Simulation summary

According to r2SCAN+rVV10, portlandite (CaH2O2) has a bulk modulus of 45 GPa. Measurements on CaH2O2 (P-3m1) find a bulk modulus of 39.6 GPa (trigonal portlandite (brucite group), single crystal, Brillouin spectroscopy).

At the r2SCAN meta-GGA level, Pb2SbBr in P3m1 (+1.5% isotropic strain within the (0001) plane) shows a volume of 39.1 Å³ per atom.

At the PET-OMAD-S (machine-learned potential) level, rock-salt indium nitride shows a shear modulus (Hill average) of 99.70 GPa, a Young's modulus (Hill average) of 250.7 GPa, an energy relative to the wurtzite structure of 162.6 meV/atom, a Poisson's ratio (Hill average) of 0.257, a longitudinal speed of sound in a polycrystal of 5.988 km/s and a transverse speed of sound in a polycrystal of 3.424 km/s.

According to DFT (PBE), Ti2ZrHfBa4O12 in Amm2 has a volume of 14.2 Å³ per atom.

According to GFN1-xTB (tight binding), alpha-tin has a volume of 34.4 Å³ per atom. In experiments on it, the volume is 34.19 Å³/atom (diffraction).

According to SCAN, MoW3Se2Te6 in Pm (remark: doubtful: it includes the strain energy of another functional's geometry) has a formation energy of -0.20 eV per atom.

According to DFT (PBE), SbB2N3 in Cm (remark: doubtful) has a hole mass (harmonic mean over directions) of 1.356 m_e.

At the DFT (PBEsol) level, PbZrO3 (lead zirconate) in P4mm ((001) in-plane biaxial strain of +1.5%, no out-of-plane cell relaxation) shows a calculated band gap of 2.12 eV.

According to PBEsol+D3, Ga2In2Se3Te in P3m1 (remark: doubtful: it includes the strain energy of another functional's geometry) has a formation energy of -0.42 eV per atom.

According to DFT (PBEsol), ilmenite-type magnesium metagermanate (pressure: 3 GPa) has a calculated band gap of 4.07 eV. Measurements on MgGeO3 (Pbca) at ambient pressure find an optical gap of 5.68 eV (polycrystal, 295 K, diffuse reflectance).

At the DFT (PBEsol) level, GePb5C2 in R3m shows a formation energy of 0.81 eV per atom.

According to DFT (PBEsol), Ti3Zr3Hf2Si8 in Pmm2 (pressure: 6 GPa) has a volume of 15.6 Å³ per atom.

According to rVV10, B2 AuMg in Pm-3m has an elastic constant C44 of 45.07 GPa, a Poisson's ratio (Hill average) of 0.339, a longitudinal speed of sound in a polycrystal of 3.459 km/s, a transverse speed of sound in a polycrystal of 1.709 km/s and an elastic Debye temperature of 216.7 K.

According to DFT (PBEsol), HgCa2Sb in Fm-3m (+1% isotropic strain within the (111) plane) has a lattice constant a of 7.585 Å, a density of 6.128 g/cm³, a mean distance to the nearest neighbour of 3.244 Å, a shortest distance from Ca to its first shell of neighbours of 3.243 Å, a longest distance from Ca to its first shell of neighbours of 3.298 Å and a strain normal to the (111) plane of -0.754 %.

According to rigid-ion Morse (force field), SnSiO4 in I-4m2 has an elastic constant C44 of 10.83 GPa, a Poisson's ratio (Hill average) of 0.411, a longitudinal speed of sound in a polycrystal of 7.010 km/s, a transverse speed of sound in a polycrystal of 2.726 km/s and an elastic Debye temperature of 412.7 K.

At the DFT (PBE) level, MnF2 (manganese(II) fluoride) in P42/mnm (using the NiF2 cell parameters) shows a mean distance to the nearest neighbour of 1.990 Å and a mean distance from the Mn site to its 6 nearest neighbours of 2.030 Å.

According to MACE-MPA-0 (machine-learned potential), W2NbTa in P2/m ([010] axis strained uniaxially by +3%) has a volume of 17.2 Å³ per atom.

According to DFT-LDA, MoWO6 in Pmm2 (remark: doubtful: the gap is so narrow that the bands may be crossed or inverted) has a calculated smallest direct gap of 0.327 eV.

According to DFT (PBE), AgCo3 in I4/mmm (NSP calculation) has a volume of 12.1 Å³ per atom.

At the PW91 level, NbTiSr2S6 in P4/mmm (remark: without LO-TO splitting) shows a highest zone-center phonon frequency of 402 cm⁻¹.

According to PET-OMat-S (machine-learned potential), MgSiN2 in P3m1 has a shear modulus (Hill average) of 85.02 GPa, a Young's modulus (Hill average) of 213.4 GPa, an elastic constant C11 of 277.3 GPa, an elastic constant C12 of 96.94 GPa, an elastic constant C13 of 60.11 GPa and an elastic constant C33 of 316.1 GPa. In experiments on MgSiN2 (Pna21), the shear modulus is 113 GPa (powder) and the Young's modulus is 281 GPa (powder).

At the DFT (PBE) level, ZrHfLaRbO6 in Cm (+3% shear, axes [010] and [001]) shows a hole mass (harmonic mean over directions) of 1.415 m_e, an energy relative to the unstrained cell of 3.020 meV/atom and a shear stress of 2.231 GPa.

At the DFT (PBE) level, a sheet of GeGaSbTe4 shows a lattice constant a of 4.201 Å, a mean distance to the nearest neighbour of 2.917 Å, a height between the outermost atoms of 10.52 Å, a shortest distance from Ga to its first shell of neighbours of 2.769 Å and a longest distance from Ga to its first shell of neighbours of 3.113 Å.

At the r2SCAN meta-GGA level, Ag3BO3 (silver orthoborate) in R32 ([0001] axis strained uniaxially by -1.2%) shows a lattice constant a of 10.11 Å, a lattice constant c of 3.146 Å, a density of 6.841 g/cm³, a mean distance to the nearest neighbour of 1.719 Å, a shortest distance from B to its first shell of neighbours of 1.375 Å and a longest distance from B to its first shell of neighbours of 1.375 Å. In experiments on unstrained Ag3BO3 (R32), a = 9.873, c = 3.381 Å (single crystal, X-ray diffraction).